First-principles data

zircon-type lutetium orthovanadate (I41/amd) by HSE12s => calculated smallest valence-to-conduction band gap at the same k-point 4.834 eV; vs measured: band gap 3.87 eV (luminescence excitation spectra)
C7H6ClN3O4S2 (P1) by r2SCAN+D3(BJ)-ATM (remark: doubtful: the cell isn't fully relaxed) => atomic volume 11.3 Å³/atom; vs measured: volume 11.34 Å³/atom (130 K, diffraction)
Pb4SbAsBr2 (I-4m2) by DFT (r2SCAN) => atomic volume 32.9 Å³/atom
C10HgMn2O10 (P-1) by optPBE-vdW => atomic volume 15.7 Å³/atom; vs measured: volume 16.19 Å³/atom (diffraction)
monoclinic Y6As2SbBi3 (C2/m), -1.5% [100] uniaxial strain by DFT (r2SCAN) => cell length a 18.65 angstrom, b lattice parameter 4.336 angstrom, c 8.708 angstrom, ρ 6.931 g cm⁻³, mean nearest-neighbour distance 2.976 angstrom, minimum distance from As to its nearest neighbors 2.907 angstrom
monoclinic Fe3Co4Pd (Pm), under biaxial strain of -1.5% in the (001) plane by DFT (PBEsol) => atomic volume 11.3 Å³/atom
monoclinic Cu2CaGeTe4 (C2) by GAM (remark: doubtful: it includes the strain energy of another functional's geometry) => total energy with respect to the I-42m-ordered phase 35.20 meV atom⁻¹
trigonal ZnSnSe (P3m1) by r2SCAN+SOC => E_form -0.18 eV per atom
hexagonal YIr2Zn3 (P6/mmm) by hybrid DFT (HSE06) => calculated electronic band gap 0.00 eV
orthorhombic MnCoNi14 (Amm2) by hybrid DFT (HSE06) => total magnetic moment per atom 1.07 μ_B/atom
tetragonal oxygen (P42/mnm) by DFT (LDA) => maximum spin magnetic moment on a single atom 0.622 Bohr magnetons
Fe6C3N2 (R-3m), at 6 GPa by PBEsol+DMFT => highest long-lived on-site d-electron moment in the paramagnetic (PM) phase 0.475 Bohr magnetons, largest instantaneous d-electron local moment 1.896 Bohr magnetons, quasiparticle mass renormalisation 1.550
cubic Pd6Cu2B (Fm-3m) by DFT (LDA) => electronic density of states near the Fermi level (within about 0.2 eV) 0.661 states/eV per atom
rhombohedral CdNbO3 (R-3m), using the CuNbO3 cell parameters by rMS-RPBEl (remark: doubtful: the gap is so narrow that the bands may be crossed or inverted) => calculated smallest valence-to-conduction band gap at the same k-point 0.284 eV
hexagonal FePtSi (P63/mmc) by DFT (PBEsol) => total magnetic moment per atom 0.78 μ_B/atom
Ba3Mg4La (P4/mmm) by PET-OMat-S (machine-learned potential) => incompressibility 17 GPa